Calculated properties

Hf3N4Ti (#221), biaxially strained by +1.5% in the (001) plane by r²SCAN → ρ 11.70 g/cm3, average nearest-neighbour interatomic distance 2.214 Å, minimum first-shell distance around Hf 2.214 Å, longest center-to-vertex distance in the Hf coordination polyhedron 2.263 Å, lattice strain Δd/d0 of the (001) planes -0.721 %
LiO2V (#123) by LDA+U (remark: not the ground state) → total magnetic moment per atom 0.5 μB per atom
SnSi4C5 (R3m), +2.4% biaxial strain in the (10-10) plane by LDA → volume 12 Å3/atom
AlGaMn6 (#65) by PBEsol → volume 12 Å3/atom
GeSiTiV (#6), biaxially strained by -0.8% in the (010) plane by PBEsol → volume 14 Å3/atom
MnNi6Pt (#123) by LDA → electronic density of states near the Fermi level (within about 0.2 eV) 1.584 states/eV per atom, spin polarization near the Fermi level -42.14 %, largest local spin magnetic moment μ_spin 3.056 μ_B
YHg (Pm-3m), +1% biaxial strain in the (001) plane by PBEsol → volume 25 Å3/atom; vs experiment: unstrained YHg (Pm-3m): volume 24.92 Å³/atom (diffraction)
CGeSi2 (#186), biaxially strained by +4.5% in the (0001) plane by PBE → lattice strain Δd/d0 of the (0001) planes -1.414 %
CoOPdS (#160), +2.4% uniaxial strain parallel to [0001] by AM05 → energy relative to the unstrained structure 8.682 meV per atom, stress along the uniaxial loading direction (positive for tension) 8.940 GPa
orthorhombic SiS2 (Ibam), -1.5% uniaxial strain along [010] by PBE+D3 → volume 24 Å3/atom; vs experiment: unstrained SiS2 (Ibam): volume 24.96 Å³/atom (diffraction)
Co2HfSi2 (#139) by PBE → electronic density of states near the Fermi level (within about 0.2 eV) 0.526 states/eV per atom
Al4CoNiRu2 (#65), -3% biaxial strain in (001), no Poisson relaxation by r²SCAN → computed E_gap 0.0 eV
OS3Zn4 (#156), biaxially strained by -1% in the (0001) plane by PBEsol → energy relative to the unstrained structure 2.135 meV per atom, half-trace of the in-plane stress tensor (compression negative) -1.581 GPa
corundum-type gallium oxide, -1.5% uniaxial strain parallel to [1-100] by PBEsol → energy relative to the unstrained structure 2.025 meV per atom, stress along the uniaxial loading direction (positive for tension) -4.295 GPa
CrNbCN (R3m) by PBEsol → ρ 7.299 g/cm3, average nearest-neighbour interatomic distance 2.082 Å, a-axis length 3.058 Å, c lattice constant 14.40 Å, average nearest-neighbor distance at the 6-coordinate Cr site 2.099 Å
Pb2Rh (#140) by PBE → volume 23 Å3/atom; vs experiment: volume 21.64 Å³/atom (diffraction)
CrMnNiO4 (#63) by PBE+U → formation energy per atom -1.7 eV/atom
GaInP2 (#31) by PBE (remark: doubtful) → static dielectric constant κ 14
Ti2GeO6 (C222) by mBJ → computed Eg (direct) 4.648 eV
Mo3Te8W (#44), uniaxial ε_[100] = +1%, ε⊥ = 0 by rev-vdW-DF2 (remark: doubtful: the k-points may have missed a band edge, or a crossing of bands) → conduction-band effective mass 0.51 mₑ
As4In5Sb (#119) by GFN1-xTB (tight binding) → volume 29 Å3/atom
Br2Pd5Zn, free-standing 2D crystal by r²SCAN → work function Φ 5.2 eV
CNNbZr (#160), +3% uniaxial strain parallel to [11-20] by PET-MAD-S 1.6 (machine-learned potential) → energy relative to the unstrained structure 10.87 meV per atom, stress along the uniaxial loading direction (positive for tension) 9.944 GPa
CrCsF6K (#186) by r²SCAN → largest local spin magnetic moment μ_spin 1.950 μ_B
AlAs2Ga (#10) by SCAN → volume 23 Å3/atom
Al2O6RuSc (#146) by PBEsol → ρ 5.046 g/cm3, average nearest-neighbour interatomic distance 1.903 Å, a-axis length 5.023 Å, c lattice constant 13.37 Å, average nearest-neighbor distance at the 6-coordinate Ru site 2.050 Å
PbSi5 (#2) by PET-OMat-S (machine-learned potential) → volume 23 Å3/atom
In2NiO6Ti (#187) by LDA → formation energy per atom -2.1 eV/atom
Ge5Si3Sn2 (#44) by r²SCAN → formation energy per atom 0.1 eV/atom
BaSrZr2O6 (Cmcm), +0.8% biaxial strain in the (001) plane by r²SCAN → conduction-band effective mass 0.61 mₑ
HfS4V (#187), ↑↓↑↓ spin stacking of (0001) planes by vdW-DF-C09 (remark: doubtful: it includes the strain energy of another functional's geometry) → relative energy vs. FM start 0.13 meV per V atom
stannite copper zinc germanium sulfide (#121) by PBEsol → conduction-band effective mass 0.11 mₑ